Calculated properties

Task: estimate the PET-MAD-S 1.6 (machine-learned potential) result for MoZn3Ga3 in R-3m.
Answer: formation energy -0.12 eV atom⁻¹

Task: estimate the GGA-PBEsol result for TiNi2Sn in Fm-3m.
Answer: formation energy -0.49 eV atom⁻¹
As measured, TiNi2Sn (Fm-3m) has a formation enthalpy of -187 kJ/mol, or -0.485 eV/atom (298 K, direct reaction calorimetry).

Q: What does GGA-PBEsol give for Al6GaP4As3 in R3m?
A: The formation energy is -0.49 eV atom⁻¹.

Q: What does GGA-PBEsol give for TaSbO5 in P4/n?
A: The formation energy is -1.98 eV atom⁻¹.

Task: estimate the r2SCAN+D4 result for Cs4KCuO2Te in P4/mmm.
Answer: formation energy -1.18 eV atom⁻¹

Q: What does r2SCAN+rVV10 give for MgYIr4 in F-43m?
A: The formation energy is -0.55 eV atom⁻¹.

Task: estimate the SevenNet-l3i5 (machine-learned potential) result for Sr2PtH4 in I4/mmm.
Answer: formation energy -0.59 eV atom⁻¹

Q: What does optB88-vdW give for Au2TiSe3 in Imm2?
A: The formation energy is -0.38 eV atom⁻¹.

Q: What does PET-MAD-S 1.6 (machine-learned potential) give for CsTlI2 in R3m?
A: The formation energy is -1.37 eV atom⁻¹.

Task: estimate the HSE result for Ti3Mo2Rh in P4/mmm (remark: doubtful: it includes the strain energy of another functional's geometry).
Answer: formation energy -0.37 eV atom⁻¹

Q: What does r²SCAN give for Ca6MgCd3In2 in I4mm?
A: The formation energy is -0.40 eV atom⁻¹.

Task: estimate the optB88-vdW result for In5Cu in P-3m1.
Answer: formation energy 0.05 eV atom⁻¹

Q: What does mBEEF give for RbScPH in P63mc?
A: The formation energy is -0.79 eV atom⁻¹.

Q: What does r2SCAN-L give for HfNi4Au in F-43m?
A: The formation energy is -0.42 eV atom⁻¹.

Q: What does GGA-PBEsol give for Sr2CaBN3 in P4/mmm?
A: The formation energy is -1.06 eV atom⁻¹.

Task: estimate the r²SCAN result for W2TiSe4Te2 in P3m1 (remark: doubtful: it includes the strain energy of another functional's geometry).
Answer: formation energy -0.56 eV atom⁻¹

Task: estimate the RPA@r2SCAN result for GaSb in Fm-3m.
Answer: formation energy 0.04 eV atom⁻¹
As measured, GaSb (F-43m) has a formation enthalpy of -9.9 kcal/mol (298 K).

Q: What does r²SCAN give for K2PtS2 in Cmc21?
A: The formation energy is -1.12 eV atom⁻¹.

Task: estimate the BEEF-vdW result for Bi4SSeTe4 in Pm.
Answer: formation energy -0.27 eV atom⁻¹

Q: What does GGA-PBEsol give for Ca3Al4Cd2 in P-62m?
A: The formation energy is -0.27 eV atom⁻¹.

Task: estimate the LDA result for CuSiAsS in R3m.
Answer: formation energy -0.34 eV atom⁻¹

Task: estimate the mBEEF result for Mg2GaBiO6 in R3 (remark: doubtful: the cell isn't fully relaxed).
Answer: formation energy -2.05 eV atom⁻¹

Q: What does LDA give for AgHgSc2Au4Si4 in Imm2 (remark: doubtful: it includes the strain energy of another functional's geometry)?
A: The formation energy is -0.38 eV atom⁻¹.

Task: estimate the LDA result for C3Si7 in R3m (remark: doubtful: it includes the strain energy of another functional's geometry).
Answer: formation energy 0.28 eV atom⁻¹

Q: What does r²SCAN give for Lu2Ru3Pt in R-3m?
A: The formation energy is -0.61 eV atom⁻¹.

Q: What does r²SCAN give for CaAgAs in F-43m?
A: The formation energy is -0.69 eV atom⁻¹.

Task: estimate the SOGGA11 result for CsLiGeF6 in P312 (remark: doubtful: it includes the strain energy of another functional's geometry).
Answer: formation energy -2.55 eV atom⁻¹

Q: What does r²SCAN give for CsRbGeBrCl3 in Imm2?
A: The formation energy is -1.65 eV atom⁻¹.

Q: What does vdW-DF2 give for Ba2In6BiSb in Amm2?
A: The formation energy is -0.38 eV atom⁻¹.

Task: estimate the GAM result for HfTa2CN2 in Immm.
Answer: formation energy -0.41 eV atom⁻¹

Task: estimate the LDA result for Ti5Ir in Cmmm (remark: doubtful: it includes the strain energy of another functional's geometry).
Answer: formation energy -0.36 eV atom⁻¹

Q: What does MS1 give for Al5BiAs2Se3 in Pmm2?
A: The formation energy is -0.60 eV atom⁻¹.